Simulation summary

r²SCAN run on NaBr (P63/mmc) finished: volume = 32 Å³ per atom; vs expt.: NaBr (Fm-3m): volume = 26.64 Å³/atom (diffraction)
r2SCAN+rVV10 run on Pb3Te2Se (#164) finished: volume = 32 Å³ per atom
r²SCAN run on CaPtGe2 (Immm) finished: volume = 20 Å³ per atom
HSE run on GaTb3S2 (#71) finished: volume = 23 Å³ per atom
HSE06+D3 run on BiSmTe3 (#160) finished: volume = 33 Å³ per atom
r²SCAN run on Mg2BaO3 (#71), treated as non-magnetic finished: volume = 13 Å³ per atom
r²SCAN run on alpha-LiAlO2 (R-3m) finished: volume = 8 Å³ per atom; vs expt.: LiAlO2 (P41212): volume = 10.52 Å³/atom (diffraction)
HSE run on Ti3Mn2O8 (#12) finished: volume = 11 Å³ per atom